Computed values

## PrScO3 (Pnma)
HSE06+D3 results
unit-cell parameter a: 5.755 Å
cell parameter along the b axis: 7.966 Å
c-axis length: 5.563 Å
observed: a = 5.78, b = 8.024, c = 5.607 Å (orthorhombic perovskite, Pnma setting, powder X-ray diffraction, on the paper's own axes)

## A15 V3Si (Pm-3n, #223)
revTPSS results
unit-cell parameter a: 4.662 Å
observed: a = 4.732 Å (diffraction)

## trigonal Cs3Bi2Br9
SCAN results
unit-cell parameter a: 7.984 Å
c-axis length: 9.884 Å
observed: a = 7.98, c = 9.87 Å (powder X-ray diffraction)

## BaLa2In2S7 (Pbam, #55)
HSE06 results
unit-cell parameter a: 11.665 Å
cell parameter along the b axis: 12.478 Å
c-axis length: 4.070 Å

## double perovskite Cs2NaFeCl6 (Fm-3m, #225)
LDA results
unit-cell parameter a: 10.017 Å
observed: a = 10.278 Å (30 K, neutron powder diffraction)

## AgNbO3 (Pbcm)
revPBE+D3 results
unit-cell parameter a: 5.585 Å
cell parameter along the b axis: 5.651 Å
c-axis length: 15.583 Å
observed: a = 5.546, b = 5.603, c = 15.636 Å (292 K, diffraction, on the paper's own axes)

## ZrSeS (P3m1, #156)
PBE0 results
unit-cell parameter a: 3.733 Å
c-axis length: 6.737 Å

## FeSi2 (Cmce, #64)
r²SCAN+D3 results
unit-cell parameter a: 9.761 Å
cell parameter along the b axis: 7.673 Å
c-axis length: 7.720 Å
observed: a = 9.877, b = 7.8, c = 7.832 Å (300 K, neutron powder diffraction, on the paper's own axes)

## half-Heusler ZrCoSb
vdW-DF-cx results
unit-cell parameter a: 6.032 Å
observed: a = 6.068 Å (MgAgAs type (half-Heusler))

## Re2C (P63/mmc)
HSE06+D3 results
unit-cell parameter a: 2.811 Å
c-axis length: 9.728 Å
observed: a = 2.842, c = 9.858 Å (powder XRD)

## zero-dimensional perovskite Cs4PbBr6 (R-3c)
r2SCAN results
unit-cell parameter a: 13.850 Å
c-axis length: 17.458 Å
observed: a = 13.695, c = 17.303 Å (single crystal, single-crystal X-ray diffraction)

## CsLiSO4 (Pnma, #62)
HSE06 results
unit-cell parameter a: 8.849 Å
cell parameter along the b axis: 5.473 Å
c-axis length: 9.592 Å
observed: a = 8.809, b = 5.449, c = 9.444 Å (diffraction, on the paper's own axes)